hexagonal CoPd (P-6m2, No. 187)
functional: DFT-PBEsol
density of states within about 0.2 eV of the Fermi level: 1.019 states/eV per atom
mean Fermi velocity: 3.332 10⁵ m/s
spin polarisation near the Fermi level: -73.51 %
largest spin moment on one atom: 1.885 μB
Drude plasma energy (mean over directions): 6.292 eV
Drude plasma energy (in the basal plane): 6.462 eV
experimental value: CoPd (alloy, Fm-3m): ordered moment 2 μB (for Co, neutron diffuse scattering)